Computed values

Q: What does MS2 give for a neutral O interstitial (O$_{\mathrm{i}}$) in In$_{2}$Mg$_{7}$ (P$\bar{3}$1m, trigonal) (27-atom supercell, In-rich conditions) (remark: doubtful: it includes the strain energy of another functional's geometry)?
A: The defect formation enthalpy ΔH$_{f}$ is -4.63 eV.

Task: estimate the DFT-PBEsol result for substitutional Co on the Ni site (Co$_{\mathrm{Ni}}$) in Heusler Ni$_{2}$LiGe (substituted fraction x = 1/16).
Answer: substitution energy 0.31 eV

Task: estimate the PBEsol+SOC result for a (311)-oriented surface of simple cubic polonium (8.0 Å thin film).
Answer: E$_{vac}$ − E$_{F}$ 4.22 eV

Q: What does rSCAN give for CdPb$_{3}$SSe$_{3}$ (P4mm, tetragonal) (remark: doubtful: the gap is so narrow that the bands may be crossed or inverted)?
A: The calculated electronic band gap is 0.09 eV.

Task: estimate the r²SCAN+SOC result for a neutral C interstitial (C$_{\mathrm{i}}$) in InZr$_{4}$SiC$_{2}$ (P$\bar{6}$m2, hexagonal) (32-atom supercell).
Answer: DOS within ~0.4 eV of E$_{F}$ 0.328 states/eV per atom

Task: estimate the HSE03 result for a (010)-oriented surface of SnPb$_{3}$S$_{4}$ (C2/m, monoclinic) (8.3 Å thin film).
Answer: E$_{vac}$ − E$_{CBM}$ 3.17 eV

Q: What does DFT-HSE06 give for a neutral Sc vacancy (site 2 of 3) in Y2Sc3InN6 (C2) (36-atom cell, from the pure elements) (remark: doubtful: it includes the strain energy of another functional's geometry)?
A: The defect formation enthalpy ΔH$_{f}$ is 10.52 eV.

Task: estimate the r²SCAN+SOC result for a (101)-oriented surface of W$_{5}$Ta$_{4}$ (I4/mmm, tetragonal) (6.1 Å thin film).
Answer: E$_{vac}$ − E$_{F}$ 4.10 eV

Q: What does DFT-r2SCAN give for a neutral vacancy on the Al sublattice (V$_{\mathrm{Al}}$) (site 4 of 6) in Al$_{6}$Cu$_{2}$AgNi (Cm, monoclinic) (pure-element reservoirs, 30-atom supercell)?
A: The defect formation enthalpy ΔH$_{f}$ is 0.89 eV.

Q: What does DFT-PBEsol give for a neutral vacancy on the Pd sublattice (V$_{\mathrm{Pd}}$) (site 1 of 4) in Pd$_{9}$Ti$_{2}$Mg (P4/mmm, tetragonal) (pure-element reservoirs, 48-atom supercell)?
A: The defect formation enthalpy ΔH$_{f}$ is 1.71 eV.

Q: What does DFT-HSE06 give for substitutional Se on the O site (Se$_{\mathrm{O}}$) (6-fold site) in Na$_{6}$S$_{2}$O$_{9}$ (I4/mmm, tetragonal) (substituted fraction x = 1/18)?
A: The calculated widest DOS gap near the Fermi level E$_{F}$ is 4.073 eV and the calculated energy separation between the highest filled and lowest empty states is 4.073 eV.

Q: What does DFT-r2SCAN give for WN (tungsten mononitride) (I4$_{1}$md, tetragonal)?
A: The DOS within ~0.4 eV of E$_{F}$ is 0.389 states/eV per atom.

Q: What does non-SCC DFTB (tight binding) give for SiO$_{2}$ (silicon(IV) oxide) (P2$_{1}$/c, monoclinic)?
A: The volume per atom is 13.3 Å3/atom.
In experiments on SiO2 (P3221), the volume is 12.57 Å³/atom (diffraction).

Q: What does DFT-PBEsol give for substitutional F on the S site (F$_{\mathrm{S}}$) (next to 3 Mg and 1 Zn) in ordered Mg$_{0.4}$Zn$_{0.6}$S (Imm2, orthorhombic) (substituted fraction x = 1/15)?
A: The net magnetic moment of the simulation cell (spin only) is 0.958 Bohr magnetons and the largest local magnetic moment (spin contribution) is 0.127 Bohr magnetons.

Task: estimate the BEEF-vdW result for a neutral O interstitial (O$_{\mathrm{i}}$) in GaIn$_{2}$BAs$_{4}$ (Pmm2, orthorhombic) (32-atom supercell).
Answer: calculated widest DOS gap near the Fermi level E$_{F}$ 0.247 eV and calculated energy separation between the highest filled and lowest empty states 0.247 eV

Q: What does DFT-r2SCAN give for the (010) surface of Cs2NaVO4 (P21/m) (6.1 Å film)?
A: The specific surface energy is 0.30 J/m^2.

Q: What does PET-OMAD-S (machine-learned potential) give for substitutional Ge on the In site (Ge$_{\mathrm{In}}$) in Al$_{4}$InAu$_{3}$Ca$_{2}$ (P$\bar{4}$m2, tetragonal) (substituted fraction x = 1/4)?
A: The substitution energy is -0.19 eV.

Q: What does DFT-PBEsol give for a neutral N interstitial (N$_{\mathrm{i}}$) in Pt$_{5}$MnP (P4/mmm, tetragonal) (28-atom supercell)?
A: The DOS within ~0.4 eV of E$_{F}$ is 0.426 states/eV per atom, the spin polarization around the Fermi energy is 17.81 %, the net magnetic moment of the simulation cell (spin only) is 17.12 Bohr magnetons and the largest local magnetic moment (spin contribution) is 3.912 Bohr magnetons.

Task: estimate the DFT-r2SCAN result for the (100) surface of RhAl8 (I4/mmm) (12.6 Å film).
Answer: E$_{vac}$ − E$_{F}$ 3.99 eV

Task: estimate the optB88-vdW result for a neutral Bi vacancy in Cs5CuBi2 (R-3m) (32-atom cell, from the pure elements) (remark: doubtful: it includes the strain energy of another functional's geometry).
Answer: defect formation enthalpy ΔH$_{f}$ 3.61 eV

Task: estimate the PBEsol+D3(BJ) result for a (110)-oriented surface of HgBeS$_{2}$ (I$\bar{4}$2d, tetragonal) (5.8 Å thin film) (remark: doubtful: it includes the strain energy of another functional's geometry).
Answer: specific surface energy 0.73 J/m^2

Q: What does DFT-HSE06 give for a (100) surface slab of ordered Mg$_{0.25}$Zn$_{0.75}$O (t ≈ 11 Å, outermost Zn atoms replaced with Cu)?
A: The largest local magnetic moment (spin contribution) is 0.778 Bohr magnetons.

Task: estimate the DFT-r2SCAN result for a neutral Pd-on-Se antisite in 1T-PdSe2 (P-3m1) (27-atom cell).
Answer: DOS within ~0.4 eV of E$_{F}$ 0.377 states/eV per atom

Task: estimate the DFT-HSE06 result for substitutional C on the B site (C$_{\mathrm{B}}$) (9-fold site) in NbZrB$_{2}$ (C2, monoclinic) (substituted fraction x = 1/14).
Answer: substitution energy 1.01 eV

Task: estimate the DFT-PBEsol result for a neutral vacancy on the Pt sublattice (V$_{\mathrm{Pt}}$) (next to 4 Ag and 8 Pt) in AgPt$_{6}$Hf (P4/mmm, tetragonal) (32-atom supercell).
Answer: DOS within ~0.4 eV of E$_{F}$ 0.783 states/eV per atom

Task: estimate the DFT-PBEsol result for a neutral vacancy on the Ru sublattice (V$_{\mathrm{Ru}}$) in RuMgAs (P4/nmm, tetragonal) (pure-element reservoirs, 24-atom supercell).
Answer: defect formation enthalpy ΔH$_{f}$ 0.52 eV

Task: estimate the DFT-PBEsol result for a (100)-oriented surface of ordered Cd$_{0.2}$Zn$_{0.8}$S$_{0.8}$Se$_{0.2}$ (I$\bar{4}$m2, tetragonal) (7.8 Å thin film).
Answer: E$_{vac}$ − E$_{CBM}$ 3.88 eV

Q: What does DFT-r2SCAN give for a neutral vacancy on the In sublattice (V$_{\mathrm{In}}$) (site 1 of 2) in GaIn$_{2}$N$_{3}$ (R3, rhombohedral) (pure-element reservoirs, 24-atom supercell)?
A: The defect formation enthalpy ΔH$_{f}$ is 5.94 eV.

Task: estimate the BLYP result for a sheet of WSnS4.
Answer: E$_{vac}$ − E$_{F}$ 5.71 eV

Task: estimate the r²SCAN+D3(BJ) result for the (110) surface of ZrTi2Nb2N5 (I4mm) (8.7 Å film).
Answer: DOS within ~0.2 eV of E$_{F}$ 0.394 states/eV per atom

Q: What does DFT (LDA) give for a (100)-oriented surface of ordered Mg$_{0.4}$Cd$_{0.6}$S (Imm2, orthorhombic) (8.1 Å thin film)?
A: The E$_{vac}$ − E$_{CBM}$ is 4.27 eV.

Q: What does DFT-r2SCAN give for a neutral vacancy on the Th sublattice (V$_{\mathrm{Th}}$) in IrThSi$_{3}$ (I4mm, tetragonal) (25-atom supercell)?
A: The DOS within ~0.4 eV of E$_{F}$ is 0.320 states/eV per atom.